Calculated properties

Formula, Space group, Case, lab value, Method, Volume [Å³ per atom]
Li2PdAu, Fm-3m, -, -, rVV10, 14
Al5NP2As2, R3m, -, -, GFN1-xTB (tight binding), 20
Al2 Ga1 Sb3, Imm2, +2.25% [010] uniaxial strain, -, MACE-MPA-0 (machine-learned potential), 30
Ge4 Pb1 Si2 Sn1, I4̄, -, -, DFT-r2SCAN, 25
B12 Th1, Fm3̄m, -, -, DFT-PBEsol, 8
In1 S2 Sc1 Se1, P2/m, -, -, DFT-PBEsol, 23
face-centered cubic Li, -, -, volume 21.35 Å³/atom (diffraction), optB88-vdW, 20
MnFeCo4Ni2, P3m1, -, -, PET-OMat-S (machine-learned potential), 11
Si3 Sn2, Imm2, -, -, MACE-MPA-0 (machine-learned potential), 26
V₂AlC MAX phase, -, -, -, SevenNet-l3i5 (machine-learned potential), 12
Al1 As2 Ga5 P4, P3m1, +0.8% [112̄0] uniaxial strain, -, DFT-PBE, 22
Co4 Ga1 Ge1 Mn2, R3̄m, -, -, DFT-PBEsol, 11
Si6 V1 W2, C2/m, -, -, DFT-r2SCAN, 13
full-Heusler MnFe₂Si, -, +1.2% [111] uniaxial strain, unstrained MnFe2Si (Fm-3m): volume 10.92 Å³/atom (diffraction), DFT-PBEsol, 11
Si5 Sn1, P3m1, -, -, DFT (LDA), 22
Ga1 In1 Se2, P3m1, -1.5% [112̄0] uniaxial strain, -, rev-vdW-DF2, 27
Ge1 Si1 Sn2, R3m, +1.2% [112̄0] uniaxial strain, -, PET-MAD-S 1.6 (machine-learned potential), 28
Ga1 In1 Sb2, P3m1, -, -, MACE-MPA-0 (machine-learned potential), 33
In2 N7 Sc5, C2/m, -, -, SevenNet-l3i5 (machine-learned potential), 12
Ag1 Au3 O2, R3̄m, "biaxial ε_∥ = -0.75%, (0001) plane", -, DFT-PBEsol, 17
Al1 In1 Sb2, R3m, -, -, DFT (LDA), 31
O2 Sn1, P3₂21, -, O2 Sn1 (P42/mnm): volume 11.92 Å³/atom (diffraction), SevenNet-0 (machine-learned potential), 18
Al2 C3 N3 Ti8, P3̄m1, -, -, DFT-PBEsol, 11
2H-WSe₂, P6₃/mmc, -, volume 20.15 Å³/atom (diffraction), rev-vdW-DF2, 21